First-principles data

crystal & symmetry & case & method & remark & result & experimental value \\
\hline
C$_8$H$_6$S$_2$ & No. 14 & applied [001]–[010] shear of +2.4% & HSE06+D3(BJ) & - & calculated electronic band gap 3.40 eV & - \\
SrPtZn$_4$ intermetallic & No. 187 & - & PBEsol & - & E$_f$ -0.39 eV atom⁻¹ & - \\
titanium tantalum nickel germanide (TiTaNiGe$_5$) & No. 123 & - & HSE12 & - & calculated electronic band gap 0.00 eV & - \\
TiMoCo intermetallic & No. 156 & - & PBEsol & - & cell volume per atom 13.9 Å3/atom & - \\
magnesium lead chloride (Mg$_2$PbCl$_6$) & No. 162 & - & PET-MAD-S 1.6 (machine-learned potential) & - & cell volume per atom 25.3 Å3/atom & - \\
AsSeBr & No. 156 & - & rev-vdW-DF2 & - & c$_{13}$ 12.76 GPa; c$_{33}$ 32.21 GPa; c$_{44}$ 11.04 GPa; median photon energy of the optical transitions 3.148 eV; Hill-averaged Poisson ratio 0.255 & - \\
vanadium molybdenum tantalum selenide (VMo$_2$TaSe$_8$) & No. 156 & -0.75% uniaxial deformation along [11$\bar{2}$0] & r²SCAN+rVV10 & - & mean transverse normal strain 0.155 % & - \\
Au3Cu & Pm-3m & - & EAM (force field) & - & cell volume per atom 15.3 Å3/atom & volume 15.58 Å³/atom (diffraction) \\
wurtzite cadmium(II) sulfide & No. 186 & - & PET-OMat-S (machine-learned potential) & - & E$_f$ -0.65 eV atom⁻¹ & formation enthalpy -162 kJ/mol (α (hexagonal), 298 K) \\
Sc4FePd & P4/mmm & - & PBEsol & - & average DOS within approximately ±0.2 eV of the Fermi level 0.866 states/eV per atom & - \\
hafnium zirconium titanium arsenide (HfZrTi$_2$As$_2$) & No. 65 & - & vdW-DF-cx & doubtful: it includes the strain energy of another functional's geometry & E$_f$ -1.00 eV atom⁻¹ & - \\
SrS & Pm-3m & at 3 GPa & HSE06 & - & calculated E$_g$^dir 2.842 eV; m$_h$* (harmonic average over directions) 0.408 mₑ & SrS (NaCl structure, Fm-3m) at ambient pressure: smallest direct gap 4.83 eV (2 K, at X) \\